First-principles data

compound & space group & method & calculated band gap [eV] & experiment \\
\hline
Pd$_{2}$Cd$_{2}$In & P4/mbm & r²SCAN & 0.00 & - \\
AgCdScI$_{6}$ & P312 & HSE & 1.87 & - \\
GaAlS3 & Cc & HSE & 3.45 & - \\
CaFeAgAs$_{2}$ & P2$_{1}$/c & HSE & 0.91 & - \\
Rb2IrTlH6 & Fm-3m & G0W0 with spin-orbit coupling & 2.65 & - \\
SnBiAsTe & P-3m1 & vdW-DF3-opt2 & 0.00 & - \\
Li$_{2}$Pd & P6/mmm & r²SCAN & 0.00 & - \\
K$_{2}$TcH$_{9}$ & P$\bar{6}$2m & HSE & 6.07 & - \\
PtSe$_{2}$ & R$\bar{3}$m & HSE & 1.21 & PtSe2 (1T, P-3m1): band gap 0.62 eV (film, bilayer, scanning tunneling spectroscopy) \\
CoRu2Al3Ge2 & P-1 & r²SCAN & 0.00 & - \\
LaOCl & R$\bar{3}$m & HSE & 5.50 & - \\
rutile TiO2 & P42/mnm & DD-r2SCANH & 3.45 & band gap 3.03 eV (rutile, direct forbidden) \\
Pb$_{2}$CdTeO$_{6}$ & R$\bar{3}$ & DD-r2SCANH with spin-orbit coupling & 3.95 & - \\
Pb$_{2}$YPdO$_{6}$ & Cmmm & r²SCAN & 0.00 & - \\
Na$_{2}$LiICl$_{4}$ & C2/m & r2SCAN+rVV10 & 1.51 & - \\
NaHS & R3m & r²SCAN & 3.94 & - \\
KHgSnF$_{6}$ & P1 & r²SCAN & 3.94 & - \\
PbHfO$_{3}$ & R3c & HSE & 4.08 & PbHfO3 (perovskite, Pbam): band gap 3.4 eV (optical measurement) \\
CuAlSn$_{2}$P$_{4}$ & I$\bar{4}$2m & an optimally tuned hybrid with spin-orbit coupling & 1.08 & - \\
CsVO$_{3}$ & Pbcm & HSE & 4.71 & optical gap 3.4 eV (approximate absorption edge) \\
K$_{3}$Si$_{3}$B$_{2}$O$_{10}$Cl & I$\bar{4}$ & HSE & 6.79 & - \\
KSbBr$_{4}$ & Pnna & HSE & 3.61 & - \\
SrPbTi2O6 & I4mm & HSE & 3.21 & Pb0.5Sr0.5TiO3 (alloy): optical gap 3.55 eV (film) \\
CsNaSn$_{2}$O$_{3}$ & R32 & HSE & 2.27 & - \\